C12H12N2Te2 in P-1, at 8 GPa
functional: r2SCAN+D3(BJ)
remark: without LO-TO splitting
highest optical phonon frequency at Γ: 3303 1/cm

Cu2Pd3W in P4/mmm, (001) in-plane biaxial strain of -1%
functional: HSE03
density of states within about 0.2 eV of the Fermi energy: 0.440 states/eV per atom

Ga5FeOs4 in P4/mmm
functional: r2SCAN
density of states within about 0.2 eV of the Fermi energy: 0.697 states/eV per atom
spin polarization near EF: -20.91 %
maximum local spin moment: 2.378 Bohr magnetons

ScTeCl in Pmmn
functional: r2SCAN+D3(BJ)
CBM effective mass: 1.55 m_e

Nb4HgC2As in P-6m2
functional: r2SCAN
density of states within about 0.2 eV of the Fermi energy: 0.312 states/eV per atom

Al3Rh4Mg in Cmmm
functional: r2SCAN
volume: 13.5 Å3/atom

MnRbPO4 in P21
functional: PBE+U
volume: 16.8 Å3/atom

Fe4PtMn in Cmmm
functional: r2SCAN
formation enthalpy: -0.16 eV atom⁻¹

AgCN in R3m
functional: GW (G0W0@PBEsol)
calculated band gap: 5.57 eV

EuAgTeF in P4/nmm
functional: PBEsol
density ρ: 7.990 g/cm3
mean nearest-neighbour (NN) spacing: 2.683 angstrom
lattice parameter a: 4.224 angstrom
cell parameter along the c axis: 9.467 angstrom
⟨d⟩ from the Ag site to its 8 NNs: 2.923 angstrom

Pb2GeHgTe4 in Cmmm
functional: vdW-DF-C09
density of states within about 0.2 eV of the Fermi energy: 0.306 states/eV per atom

C6H5ClN2 in P-1
functional: r2SCAN+D4
remark: doubtful
CBM effective mass: 8.27 m_e

UGe3 in Pm-3m
functional: HISS
calculated band gap: 0.00 eV
lab value: band gap = 0 eV (a metal, no gap)

AlFe2Mn in I4/mmm
functional: TASK
calculated band gap: 0.00 eV

Y3O4Br in P4/mmm
functional: PBEsol
CBM effective mass: 0.40 m_e

BiIrTi6 in Pm-3, at p = 6 GPa
functional: HSEsol+SOC
calculated band gap: 0.00 eV

CuRu4 in I4/m
functional: PBEsol+DMFT
largest local d moment surviving at long times in the paramagnet: 0.213 Bohr magnetons
largest instantaneous d-shell magnetic moment: 1.604 Bohr magnetons
quasiparticle mass enhancement: 1.265

SbCl5 in P63/mmc
functional: HSE06+D3
lattice parameter a: 7.550 angstrom
cell parameter along the c axis: 8.034 angstrom
density ρ: 2.503 g/cm3
mean nearest-neighbour (NN) spacing: 2.312 angstrom
lab value: a = 7.49, c = 8.01 Å (diffraction)

Sn2SrTe3 in Immm
functional: r2SCAN
remark: without LO-TO splitting
highest optical phonon frequency at Γ: 155 1/cm

SnMn2F6 in P-31m
functional: HSE06
density ρ: 4.127 g/cm3
mean nearest-neighbour (NN) spacing: 2.163 angstrom
lattice parameter a: 5.598 angstrom
cell parameter along the c axis: 5.078 angstrom
⟨d⟩ from the Sn site to its 6 NNs: 2.437 angstrom

Cd2Y in Cmcm
functional: r2SCAN
density ρ: 7.237 g/cm3
mean nearest-neighbour (NN) spacing: 3.024 angstrom
lattice parameter a: 4.552 angstrom
b-axis lattice constant: 12.84 angstrom
cell parameter along the c axis: 4.926 angstrom
⟨d⟩ from the Cd site to its 12 NNs: 3.239 angstrom

Ti2Cr in I4/mmm, -1.5% biaxial strain in the (001) plane
functional: HSE06
density of states within about 0.2 eV of the Fermi energy: 0.868 states/eV per atom
Fermi-surface average of vF: 4.334 10⁵ m/s

ZnAl4As4Te in R3m
functional: SG4
CBM effective mass: 0.33 m_e

Pt2PdBaO6 in Cmmm
functional: r2SCAN
Debye characteristic temperature from elastic data: 340.1 K